Within r²SCAN+U, MgNiO9Ti3Zn [P3] is found to have a mean atomic volume of 10 Å³ per atom.
Within r²SCAN+U, NaNi3(CO3)4 [R32] is found to have a mean atomic volume of 10 Å³ per atom.
Within r2SCAN meta-GGA, CaCoNi [Imma] is found to have a mean atomic volume of 16 Å³ per atom.
In2Te3 [C2/m] was studied in r²SCAN+rVV10, where its mean atomic volume equals 35 Å³ per atom. Experimentally, In2Te3 (F-43m) has a volume of 35.18 Å³/atom (diffraction).
Cl2HK3 [Immm] was studied in r²SCAN+rVV10, where its mean atomic volume equals 28 Å³ per atom.
Pd8Se [P-62m] was studied in r2SCAN meta-GGA, where its mean atomic volume equals 15 Å³ per atom.
Within r2SCAN meta-GGA, Ba4In2P [I4/mmm] is found to have a mean atomic volume of 38 Å³ per atom.
Within r²SCAN+U, Li3Ni2O6Ti [C2/m] is found to have a mean atomic volume of 9 Å³ per atom.
Within r2SCAN meta-GGA, Au4Ga4Y3 [Immm] is found to have a mean atomic volume of 20 Å³ per atom.
Within r2SCAN meta-GGA, AsAuF6 [F-43m] is found to have a mean atomic volume of 15 Å³ per atom.
Within r²SCAN+rVV10, BiLa7N2Sb2 [I4/mmm] is found to have a mean atomic volume of 28 Å³ per atom.
B6O (boron suboxide) [Cmcm] was studied in r2SCAN meta-GGA, where its mean atomic volume equals 7 Å³ per atom. Experiment gives B6O (R-3m) a volume of 7.37 Å³/atom (diffraction).
Within r²SCAN+rVV10, Cl4HgNaRb [P21/m] is found to have a mean atomic volume of 29 Å³ per atom.
Within r2SCAN meta-GGA, Ga3Ti4V [I4/mmm] is found to have a mean atomic volume of 15 Å³ per atom.
Rb2SeTe2Tl2 [C2/m] was studied in r²SCAN+rVV10, where its mean atomic volume equals 40 Å³ per atom.
Cu5(NH3)4(CN)6 [P21/c] was studied in r²SCAN+rVV10, where its mean atomic volume equals 10 Å³ per atom. In experiments on it, the volume is 11.46 Å³/atom (295 K, diffraction).
Within r2SCAN meta-GGA, ordered LaIr2Sb0.5As1.5 [P-4m2] is found to have a mean atomic volume of 19 Å³ per atom.
Within r2SCAN meta-GGA, IrRhY2 [P4/mmm] is found to have a mean atomic volume of 20 Å³ per atom.
N6Ti5V [C2/m] was studied in r2SCAN meta-GGA, where its mean atomic volume equals 9 Å³ per atom.
Within r²SCAN+rVV10, La5SSb4 [Immm] is found to have a mean atomic volume of 33 Å³ per atom.
Within r²SCAN+rVV10, Cs4H2S [I-42d] is found to have a mean atomic volume of 35 Å³ per atom.
Within r²SCAN+rVV10, Ba6BiSe4 [Cmcm] is found to have a mean atomic volume of 39 Å³ per atom.
Within r2SCAN meta-GGA, Na2AgTcF8 [Cmmm] is found to have a mean atomic volume of 14 Å³ per atom.
Within r2SCAN meta-GGA, Cd3F6GeSe2 [C2/m] is found to have a mean atomic volume of 17 Å³ per atom.
ZrMnAs [I4/mmm] was studied in r2SCAN meta-GGA, where its mean atomic volume equals 17 Å³ per atom.
SbZr [P63/mmc] was studied in r²SCAN+rVV10, where its mean atomic volume equals 25 Å³ per atom.
PtAuGa2 [C2/m] was studied in r2SCAN meta-GGA, where its mean atomic volume equals 18 Å³ per atom.
Within r2SCAN meta-GGA, ScW2Tc3 [P4/mmm] is found to have a mean atomic volume of 16 Å³ per atom.
Within r2SCAN meta-GGA, Ga5Tb3 [Pnma] is found to have a mean atomic volume of 21 Å³ per atom.
Within r2SCAN meta-GGA, CdDy2Ge4O12 [P-1] is found to have a mean atomic volume of 14 Å³ per atom.
Within r2SCAN meta-GGA, Sr2LaAu2 [P4/mbm] is found to have a mean atomic volume of 31 Å³ per atom.
Mo6O24Zn7 [P-1] was studied in r²SCAN+U, where its mean atomic volume equals 14 Å³ per atom.